Calculated properties

At the r2SCAN0 level, hexagonal perovskite Ba₅Nb₄O₁₅ shows a calculated electronic band gap of 5.35 eV. In experiments on it, the band gap is 3.85 eV (layered perovskite).
At the B3LYP level, orthorhombic BaBr₂ in Pnma, no. 62 shows a calculated electronic band gap of 5.94 eV.
At the revPBE level, chalcopyrite CdGeP₂ in I4̄2d, no. 122 shows an E_f of -0.12 eV atom⁻¹. In experiments on it, the formation enthalpy is -97.2 kJ/mol.
According to LDA, delta-NTa has an atomic volume of 10.3 Å3/atom. As measured, NTa (P6/mmm) has a volume of 11.31 Å³/atom (diffraction).
At the vdW-DF2 level, xenotime O₄PYb shows an atomic volume of 12.6 Å3/atom. In experiments on it, the volume is 11.52 Å³/atom (diffraction).
At the HSE06+D3 level, SrB6 in Pm-3m shows an E_f of -0.52 eV atom⁻¹. As measured, it has a formation enthalpy of -50.4 kcal/mol (298 K).
According to revPBE+D3, FeGdO₃ in Pnma, no. 62 has an ε∞ of 11.1.
According to OFR2, anti-CdI2-type CTa₂ has a lattice constant a of 3.102 angstrom and a c lattice constant of 4.927 angstrom. Measurements on it find a = 3.097, c = 4.94 Å.